HfSnS3 (Cmc21) by r2SCAN+rVV10 → ρ_calc 5.72 g/cm^3, E_compound − E_competing phases 41 meV atom⁻¹, cohesive energy E_c 5.14 eV/atom [experimental value: HfSnS3 (orthorhombic, Pnma): density = 5.578 g/cm³ (calculated from X-ray cell)]
tetragonal CaFeC (P4₂/nnm, #134) by r²SCAN → ρ_calc 3.63 g/cm^3, E_compound − E_competing phases 326 meV atom⁻¹, cohesive energy E_c 4.62 eV/atom, DOS at the Fermi level 0.40 per eV per atom
monoclinic BaSn₇S₈(001) slab (Cm, #8) by r2SCAN+rVV10 → surface energy γ 0.35 J/m^2
tetragonal Nb₅Si₃ (I4/mcm, #140) by r²SCAN → cell volume per atom 16.1 Å³/atom [experimental value: volume = 16.03 Å³/atom (diffraction)]
hexagonal SrAg₄Au (P6̄m2, #187) by r²SCAN → formation energy per atom -0.28 eV/atom
orthorhombic Cu₂MgTe₂ (Fdd2, #43) by r²SCAN → calculated minimum direct energy gap 1.00 eV
tetragonal Cu₂ZnO₂ (P4₁2₁2, #92) by HSE → calculated minimum direct energy gap 1.76 eV
MoSiSe4 (P-3m1), temperature: 300, bands: hse06, doping: 20 by Boltzmann transport at a constant relaxation time (r2SCAN's bands fitted to HSE06's, with spin-orbit coupling) → Seebeck coefficient at room temperature and an electron concentration of 10²⁰ cm⁻³ in the constant relaxation time approximation -102 uV/K, electron conductivity effective mass m*_c (n = 10²⁰ cm⁻³, T = 300 K) 0.38 mₑ, Fermi surface complexity factor at room temperature for an electron concentration of 10²⁰ cm⁻³ 3.0, (S²σ)_max for electron doping (CRTA, τ = 10 fs, T = 300 K) 9.0 μW/(cm K²), peak thermoelectric power factor (PF) for electrons along the most favorable axis at room temperature with a constant relaxation time of 10 fs 13.5 μW/(cm K²), n-type PF_best/PF_worst at room temperature and the optimal doping for the best axis 1000
rhombohedral Y₁₄N₉S₅ (R3̄m, #166) by r²SCAN → solar absorption efficiency of a flat surface 55 %, light transmittance τ_v of a layer of thickness 200 nm under daylight illumination 11 %, reflectance at 555 nm 7 %, reflectance difference between polarizations at 555 nm 11 points
tetragonal LuSc₅Au₆Sb₈ (I4̄, #82), temperature: 600, bands: hse06, carriers: holes, doping: 19 by r2SCAN's bands fitted to HSE06's (with spin-orbit coupling) → E_CBM − E_VBM of the bands used (HSE06+SOC) 0.78 eV
trigonal LiGa₇N₇H(0001) slab (P3m1, #156) by r²SCAN (remark: may be polar) → surface energy γ 0.62 J/m^2
marcasite LiO₂ (Pnnm, #58) by r2SCAN, with HSE06's ε∞ → static dielectric constant κ 6.7
rhombohedral LiPt₄Te₄ (R3̄m, #166) by r2SCAN+D4 → formation energy per atom -0.48 eV/atom
triclinic Ti₃Po₂O₁₀ (P1̄, #2) by HSE → calculated band gap 3.28 eV
trigonal MoSeS (P3̄m1, #164), temperature: 300 by r2SCAN+rVV10 → vdW-corrected r2SCAN phonon thermal conductivity κ_ph in the direction of best heat conduction at room temperature 68.4 W m⁻¹ K⁻¹, κ_L (avg., isotopically pure, 300 K, r2SCAN-BTE) 53.13 W m⁻¹ K⁻¹, relative weight of four-phonon processes in the scattering of heat-conducting phonons at room temperature (r2SCAN Boltzmann transport) 1.7 %, thermal-conductivity-weighted median phonon mean free path at room temperature from r2SCAN BTE calculations 139.7 nm, κ_ph,a (300 K, r2SCAN BTE) 68.41 W m⁻¹ K⁻¹, b-axis κ_l at room temperature obtained by solving the BTE with the r²SCAN functional 68.41 W m⁻¹ K⁻¹
tetragonal Sr₂AgCu₂V₃O₁₂ (I4₁/a, #88) by r2SCAN+U (remark: the magnetic order is undecided) → total magnetic moment per atom 0.00 μ_B/atom
orthorhombic NbMoO₄ (Pbcn, #60) by r2SCAN+U → cell volume per atom 11.6 Å³/atom
La2ThSi6CN10 (Cmm2) by r²SCAN → G 97 GPa, elastic modulus (E) 241 GPa
tetragonal Mg₂ZnAs₂ (I4₁/acd, #142), temperature: 300 by Boltzmann equation in PET-MAD, on a structure that the potential relaxed and DFT didn't → average phonon thermal conductivity at room temperature from Boltzmann transport with an ML potential 0.92 W m⁻¹ K⁻¹, κ_ph at room temperature along the most thermally conductive direction, from the BTE using a machine learning potential (MLP) 0.98 W m⁻¹ K⁻¹, MLIP-BTE phonon thermal conductivity at room temperature, minimised over all directions 0.81 W m⁻¹ K⁻¹, κ_L anisotropy (max/min) at room temperature from the phonon BTE with an ML potential 1.21, direction-averaged LTC in the isotopically pure limit at room temperature (MLP-based phonon BTE) 0.92 W m⁻¹ K⁻¹, average phonon linewidth as a percentage of frequency at room temperature from a BTE calculation with a machine learning potential (MLP) 3.92 %
Zn2SiO4-III (Pnma) by HSE → total magnetic moment per atom 0.00 μ_B/atom
monoclinic KMgHF₂ (P2/m, #10) by r2SCAN+rVV10 → G 46 GPa, elastic modulus (E) 110 GPa
fluorite-type PtSn₂ (Fm3̄m, #225) by r²SCAN → total magnetic moment per atom 0.00 μ_B/atom
Cs3InSb2 (Immm) by r2SCAN+rVV10 → calculated band gap 0.89 eV
hexagonal NaLiB₂C₂ (P6̄m2, #187) by r²SCAN → formation energy per atom -0.27 eV/atom